Computed values

formula; space group; expt.; method; cell volume per atom [Å^3/atom]
HfLa2MgO6; R-3, no. 148; -; r2SCAN; 13.1
CuLaRhZn; R3m, no. 160; -; r2SCAN; 19.6
EuMgSi; Pnma, no. 62; -; r2SCAN; 23.8
BaSn; Cmcm; volume 38.53 Å³/atom (diffraction); r2SCAN; 40.0